Computed values

SrSiN$_{2}$ (#64), lattice parameters set to BaSiN$_{2}$ values | r²SCAN | calculated band gap E$_{g}$ 2.6 eV [experiment: unstrained SrSiN2 (P21/c): band gap 4.2 eV (powder, diffuse reflectance)]
InSiO3 (P-31m) | PBE0-1/3 | calculated band gap E$_{g}$ 4.9 eV